NbW6 in C2/m, +1% biaxial strain in the (001) plane
functional: GFN1-xTB (tight binding)
volume: 17.0 Å³ per atom

VZrSe2Te2 in Pm
functional: r2SCAN+rVV10
density of states within about 0.2 eV of the Fermi level: 0.364 states/eV per atom
spin polarisation near the Fermi level: 57.80 %
largest spin moment on one atom: 1.684 μB

IGZO in R3m, biaxial ε∥ = +1.6%, (0001) plane
functional: HSEsol
calculated band gap: 2.66 eV
lab value: unstrained InGaZnO4 (R-3m): band gap = 3.27 eV (powder, optical gap)

InBPAs in R3m
functional: GGA-PBE
volume: 20.0 Å³ per atom

MgPbO2 in P4mm
functional: rev-vdW-DF2
shear modulus (Hill average): 15.17 GPa
Young's modulus (Hill average): 39.41 GPa
elastic constant C11: 113.8 GPa
elastic constant C12: 86.75 GPa
elastic constant C13: 13.75 GPa

AlCuNCl in R3m
functional: PBE+D3(BJ)
density of states within about 0.2 eV of the Fermi level: 0.470 states/eV per atom

marcasite-type ruthenium ditelluride, under uniaxial strain of +2.4% in the [100] direction
functional: GGA-PBE
longest distance from Te to its first shell of neighbours: 2.967 Å
mean transverse strain: -0.644 %

orthorhombic-I hafnia, biaxial ε∥ = +0.8%, (100) plane
functional: GGA-PBEsol
energy relative to the unstrained cell: 1.229 meV/atom
mean in-plane stress, positive in tension: 2.506 GPa

GeSb2Se2Te2, sheet
functional: r²SCAN
remark: doubtful
ionization potential: 4.53 eV

Ti2ZrGeO8 in P2, under uniaxial strain of +1.5% in the [010] direction
functional: DFT-LDA
remark: doubtful
hole mass (harmonic mean over directions): 3.321 m_e

CsCl-type cobalt monosilicide
functional: HSE
largest spin moment on one atom: 1.034 μB

AlGaSe3 in Cm
functional: GGA-PBE
volume: 23.2 Å³ per atom